{"compound": "AgAsClNi", "space_group": "R3m", "method": "vdW-DF-cx", "volume [Å³ per atom]": 18}
{"compound": "NbPSe", "space_group": "Immm", "system": "+1% uniaxial strain along [010]", "experiment": "unstrained NbPSe (Immm): volume = 17.15 Å³/atom (diffraction)", "method": "PBEsol", "volume [Å³ per atom]": 17}
{"compound": "CdMnSeTe", "space_group": "R3m", "system": "uniaxially strained by +1% along [0001]", "method": "PET-OMat-S+D3(BJ) (machine-learned potential)", "remark": "not the ground state", "volume [Å³ per atom]": 29}
{"compound": "Al2C4Nb3Ti3", "space_group": "P3m1", "method": "r2SCAN", "volume [Å³ per atom]": 13}